First-principles data

Br$_3$ClV in Pmn2$_1$, 2 GPa / sX-LDA / calculated bandgap 1.69 eV
BBaNaO$_3$ in C2/m / HSE / calculated bandgap 5.53 eV
In3Al4P7 in R3m / HISS+SOC / calculated bandgap 2.23 eV
D019 Co$_3$W, +3% equibiaxial strain in (10$\bar{1}$0), other strain components zero / r²SCAN / calculated bandgap 0.00 eV
orthorhombic perovskite lanthanum gallium oxide / HSE / calculated bandgap 5.45 eV; vs experiment: band gap = 4.4 eV (orthorhombic perovskite)
LiAg3O2 in Amm2 / HISS / calculated bandgap 1.00 eV
CdHgSeTe in I2$_1$2$_1$2$_1$ / GGA-PBEsol / calculated bandgap 0.00 eV
AlAu$_2$Cu$_9$ in P$\bar{3}$m1 / optPBE-vdW / calculated bandgap 0.00 eV
GaAl4N5 in R3m / mBJ / calculated bandgap 4.22 eV
InBiTa2O8 in P-1, +1.6% biaxial strain in the (001) plane / vdW-DF3-opt2 / calculated bandgap 3.07 eV
ordered InAs$_{0.5}$Sb$_{0.5}$ in C2/m / GGA-PBEsol / calculated bandgap 0.00 eV; vs experiment: InAs0.5Sb0.5 (alloy, zinc blende, F-43m): band gap = 0.11 eV (film, 5 K, magneto-infrared transmission)
CaCd$_2$Te$_5$Zn$_2$ in R3m, +1.5% uniaxial deformation along [0001], cell otherwise fixed / GGA-PBEsol / calculated bandgap 0.63 eV